First-principles data

Fe2O5P (C2/c, no. 15)
functional: r2SCAN+U
ρ: 4.11 g/cm3
formation energy with respect to competing phases: 2 meV/atom
lab value: Fe2O5P (α, Pnma): density 4.039 g/cm³ (single crystal)

IrRh8Ru2V (P4/mmm, no. 123)
functional: r2SCAN, from the optical spectrum
free-carrier plasma frequency ωp: 6.09 eV

NaAlO2 (P21/c)
functional: PBEsol, of the electrons alone, at long wavelengths
refractive index: 1.635
birefringence δ: 0.026
lab value: NaAlO2 (Pna21): refractive index 1.566 (at 589 nm)

Rb4CsGeAs3 (Pnma, no. 62), temperature: 300, mass of: As, mass: 209.0
functional: Boltzmann equation in r2SCAN, with As's mass set to 209
wave-like tunneling fraction of the lattice thermal conductivity at 300 K from the Boltzmann transport equation in r2SCAN with the mass of one element altered: 31.92 %
relative weight of four-phonon processes in the scattering of heat-conducting phonons at 300 K after changing the mass of one atomic species (r2SCAN Boltzmann transport): 12.7 %
mean free path above which phonons carry half of the heat at 300 K (Boltzmann transport equation, r²SCAN, altered mass for one element): 10.2 nm
κph,a (300 K, r2SCAN BTE, modified mass for one atomic species): 0.21 W/mK
κl,b (300 K, BTE, r2SCAN, mass substitution on one element): 0.38 W/mK
lattice thermal conductivity along the c axis at 300 K (BTE, r2SCAN, one element's mass modified): 0.28 W/mK

BaNi3Ge2 (P63/mmc), (11-20) surface, no spin
functional: DFT (r2SCAN)
WF: 3.19 eV

GaMnCsF7 (C2, no. 5), (1 1 -1) face
functional: DFT (r2SCAN)
remark: may be polar
γ_surf: 0.42 J/m²

ordered AlSb0.75As0.25 (P-43m, no. 215)
functional: r2SCAN+rVV10
modulus of rigidity: 35 GPa
elastic modulus (E): 87 GPa

γ-indium sesquiselenide (P61, no. 169)
functional: r2SCAN+rVV10
volume per atom: 28.9 Å^3/atom
lab value: volume 28.22 Å³/atom (diffraction)

HfPb2Se4 (Pbam, no. 55)
functional: r2SCAN+rVV10
modulus of rigidity: 19 GPa
elastic modulus (E): 47 GPa

Al28Si6P21 (P-4m2, no. 115)
functional: DFT (r2SCAN)
magnetic moment per atom: 0.00 μ_B/atom

α-manganese monosulfide (Fm-3m, no. 225)
functional: r2SCAN+rVV10, with HSE06's ε∞
highest phonon frequency at Γ with the non-analytical term correction: 322 1/cm

Ti2NiO5 (Cmcm, no. 63), (0 0 1) face
functional: r2SCAN+U
γ_surf: 0.98 J/m²

Nb2GaScO8 (P2, no. 3)
functional: DFT (r2SCAN)
compression modulus: 195 GPa

Sn2Sb2Se5 (P-3m1, no. 164)
functional: r2SCAN+rVV10
volume per atom: 27.0 Å^3/atom

β-bismuth trioxide, wavelength: 355, thickness: 2000, diameter: 50, bias: 3, gap: HSE06, bands: semilocal
functional: a photodiode's simulation (drift-diffusion, with HSE06's gap and AMSET on r2SCAN's bands)
photodetector bandwidth: 2.47 GHz
quantum efficiency η at λ = 355 nm: 100 %
bandwidth × quantum efficiency: 2.47 GHz
saturation current density J_sat: 411.7 A/cm²

SnTiRu2 (I4/mmm, no. 139)
functional: r2SCAN+rVV10
formation enthalpy: -0.63 eV/atom